Computed values

| crystal | space group | system | method | remark | highest zone-center phonon frequency [cm-1] | measured |
|---|---|---|---|---|---|---|
| rhombohedral KNbO3 | R3m | (11-20)-plane biaxial strain: +2% | r2SCAN | without LO-TO splitting | 615 | unstrained KNbO3 (R3m): highest zone-centre phonon 600 cm⁻¹ (A1(TO) frequency) |